- cesium barium tantalum sulfide (CsBaTa2S6) [Cm]: DFT (PBEsol) formation energy -1.39 eV per atom
- LuScPd [Pnma]: r2SCAN meta-GGA formation energy -0.67 eV per atom
- Al4SiC4 [P63mc]: r2SCAN meta-GGA formation energy -0.19 eV per atom
- neodymium iridium boride (NdIr2B2) [Fddd]: DFT (PBE) volume 15.2 Å³ per atom
- BaCo2P4 [I4/mmm]: r2SCAN meta-GGA magnetic moment 0.00 μB per atom
- cesium copper titanium selenide (Cs2Cu2TiSe4) [P42/mcm]: r2SCAN meta-GGA density 5.05 g/cm³, energy above competing phases -54 meV/atom, cohesive energy 3.80 eV/atom
- TcF4 [Cmce]: HSE06 hybrid DFT computed least direct gap 3.34 eV
- RbSCN (rubidium thiocyanate) [R3m]: PBEsol, harmonic lowest optical phonon at Γ (negative if imaginary) by PBEsol 54 cm⁻¹, highest phonon at Γ without the LO shift by PBEsol 2049 cm⁻¹, lowest phonon among the waves that double the cell (negative if imaginary) by PBEsol -60 cm⁻¹, most imaginary phonon (negative, or 0 if there is none) by PBEsol -60 cm⁻¹, top of the phonon spectrum by PBEsol 2086 cm⁻¹
- Mg2AlTaN4 [P2/c]: r2SCAN meta-GGA magnetic moment 0.00 μB per atom
- LiPmF4 [I41/a]: HSE06 hybrid DFT (remark: 4f levels left out) computed least direct gap 10.21 eV
- SrPdAl2 [Cmcm]: r2SCAN meta-GGA magnetic moment 0.00 μB per atom
- Hf2Ni2GeSi [P21/m]: r2SCAN meta-GGA volume 14.8 Å³ per atom
- Na2O [Pnma]: HSE06 hybrid DFT computed band gap 3.49 eV
- Au6BeSi [R-3], no spin: r2SCAN meta-GGA shear modulus 12 GPa, Young's modulus 34 GPa
- γ-ZrNiH3: r2SCAN meta-GGA density 6.45 g/cm³, energy above competing phases -102 meV/atom, cohesive energy 3.95 eV/atom, states at Fermi level 0.25 per eV per atom
- CaMoSiN4 [I-4]: DFT (PBE) volume 15.4 Å³ per atom
- intermetallic PdInSn [F-43m]: r2SCAN meta-GGA volume 22.1 Å³ per atom
- copper magnesium sulfide (Cu2MgS2) [I-42d]: HSE06 hybrid DFT volume 20.7 Å³ per atom
- barium copper silicide (BaCu2Si2) [I4/mmm]: r2SCAN meta-GGA computed band gap 0.00 eV
- enargite-type copper(I) tetrathiophosphate: r²SCAN+rVV10 volume 16.9 Å³ per atom; vs observed: volume 17.52 Å³/atom (diffraction)
- cesium calcium antimonide (CsCaSb) [P4/nmm]: r2SCAN meta-GGA magnetic moment 0.00 μB per atom
- Hg9O8Cl2 [P-1]: r²SCAN+D4 density 9.64 g/cm³, energy above competing phases 28 meV/atom
- copper osmium oxide (CuOsO2) [R-3m], no spin: r2SCAN meta-GGA volume 12.3 Å³ per atom
- NaBeAs [P213]: r2SCAN meta-GGA density 3.10 g/cm³, energy above competing phases 156 meV/atom, cohesive energy 2.96 eV/atom; vs observed: NaBeAs (Ni2In type, P63/mmc): density 3.16 g/cm³ (directly measured density)